| Crystal | Symmetry | System | Theory | Volume per atom [Å³ per atom] | measured |
|---|---|---|---|---|---|
| N3 Nb2 Sc1 | C2/m | - | r²SCAN | 10.8 | - |
| Pb4Zr3TiO12 | I4mm | - | r²SCAN | 14.2 | - |
| ordered In0.5Al0.5SiTe3 | I4/mcm | - | r²SCAN+rVV10 | 34.3 | - |
| B8 Ce1 In7 O24 | R-3 | - | r²SCAN | 10.9 | - |
| F4 Mo1 O1 | I4 | - | r²SCAN+rVV10 | 13.2 | F4 Mo1 O1 (P21/c): volume 15.25 Å³/atom (diffraction) |
| Ti3Pt2Au2C2 | R-3m | - | r²SCAN | 13.8 | - |
| C2 In2 Zr3 | P-3m1 | - | r²SCAN | 18.1 | - |
| Be2V2O7 | P-1 | - | r²SCAN+rVV10 | 10.0 | - |
| B2 Co1 W2 | Immm | - | r²SCAN | 10.2 | volume 10.26 Å³/atom (diffraction) |
| Cs2 F6 K1 Nb1 | I4/mmm | - | r²SCAN | 19.9 | - |
| cubic perovskite SrCoO3 | - | - | r²SCAN | 10.9 | volume 11.23 Å³/atom (diffraction) |
| Ga4 Tm1 Zr1 | Imm2 | - | r²SCAN | 18.3 | - |
| Co2 Sb1 Se1 Te2 | P21/c | - | r²SCAN | 20.4 | - |
| Y2Zn | Pnma | - | r²SCAN | 25.9 | - |
| Li2La2Ge3 | Cmcm | - | r²SCAN | 21.8 | volume 21.55 Å³/atom (200 K, diffraction) |
| Hf11 Rb4 Te24 | P-31m | - | r²SCAN+rVV10 | 39.1 | - |
| B2 Mo2 Ru1 | P4/mbm | - | LDA | 10.7 | - |
| ordered BiVW0.5Mo0.5O7 | P-1 | - | r²SCAN+rVV10 | 12.8 | - |
| Lu2SnO | Cmcm | - | HSEsol | 21.1 | - |
| HgBeF4 | Pmn21 | - | r²SCAN | 12.3 | - |
| Rb2Zr2S3 | R-3m | - | rev-vdW-DF2 | 26.7 | - |
| Cu3 O4 Ta1 | C2/c | no spin | r²SCAN+U+rVV10 | 12.0 | - |
| Cu1 In1 La2 Se5 | Cmc21 | - | r²SCAN+rVV10 | 24.0 | Cu1 In1 La2 Se5 (Pnma): volume 24.26 Å³/atom (295 K, diffraction) |
| Al2 Be2 In3 N9 Si2 | Pna21 | - | HSEsol | 10.6 | - |
| Sc7IrMo8O32 | C2/m | - | HSE06 | 11.3 | - |
| rhombohedral MoS2 | - | - | HSE06+D3 | 16.6 | volume 17.73 Å³/atom (diffraction) |
| S4 Si1 Zn2 | C2221 | - | r²SCAN | 20.9 | - |
| Ga1 Ni3 Sb1 | P-6m2 | - | r²SCAN | 13.8 | - |
| Na1 Pa1 Sb2 | R-3m | - | r²SCAN+rVV10 | 31.2 | - |
| In14 La16 O48 Pd1 Zn1 | P-1 | - | r²SCANh | 13.8 | - |
| Nb4Ge4Sb3Te | P4mm | - | r²SCAN | 19.3 | - |
| Ga1 In2 Rh1 | P42/mnm | - | r²SCAN+rVV10 | 20.5 | - |